Compound; Symmetry; Case; experiment; Theory; Remark; Result
RhIrSi2; P21/m, no. 11; -; -; r²SCAN; -; "maximum on-site magnetic moment 0.15 μ_B; volume magnetization μ0M 0.00 T; magnitude of the spin polarization at the Fermi level 0.00 %; E(lowest non-FM order) − E(FM) -6 meV per magnetic atom"
Be2TiN2; P-3m1, no. 164; no spin; -; r²SCAN; -; E_form -1.2 eV atom⁻¹
MgWSiN4; I-4, no. 82; -; -; HSE; -; "theoretical direct band gap 3.76 eV; theoretical band gap with SOC 3.57 eV"
Ba5Pt2Ga2O5; P4/mmm, no. 123; -; -; r²SCAN; -; bulk elastic modulus 86 GPa
NiMnIn2O6; P21/c, no. 14; -; -; r2SCAN+U; -; bulk elastic modulus 194 GPa
LiAgScInO4; P21/m, no. 11; -; -; r²SCAN; -; "elastic shear modulus 36 GPa; Young modulus 97 GPa"
Mn5Ga3Ge2; Cmcm, no. 63; -; -; r²SCAN; the magnetic order is undecided; "maximum on-site magnetic moment 3.52 μ_B; volume magnetization μ0M 0.00 T; magnitude of the spin polarization at the Fermi level 0.00 %; E(lowest non-FM order) − E(FM) -15 meV per magnetic atom"
CdAlAsTe; Pmn21, no. 31; -; -; r²SCAN; -; bulk elastic modulus 54 GPa
Cu2MoO4; P4/nbm, no. 125; -; -; r²SCAN; -; E_form -1.3 eV atom⁻¹
TaMoGaB2; Pmmn; -; -; r²SCAN; -; E_form -0.5 eV atom⁻¹
NaTaN2; Pna21; (011) surface; -; r2SCAN+rVV10; may be polar; surface energy 2.0 J/m^2
WMnIr6; P-6m2, no. 187; -; -; r²SCAN; -; mean formation energy of a set of vacancies 2.28 eV
CdBeTe2; I-42d, no. 122; -; -; r²SCAN; -; "elastic shear modulus 24 GPa; Young modulus 63 GPa"
Cu4TiS4; P-43m, no. 215; -; -; r2SCAN+rVV10; -; bulk elastic modulus 87 GPa
Bi2Cr4O15; C2; -; Bi2Cr4O15 (P-1): volume = 14.40 Å³/atom (293 K, diffraction); r2SCAN+rVV10; -; atomic volume 15 Å3/atom
CrVO4-type aluminium orthophosphate(112); -; -; -; r²SCAN; -; surface energy 0.7 J/m^2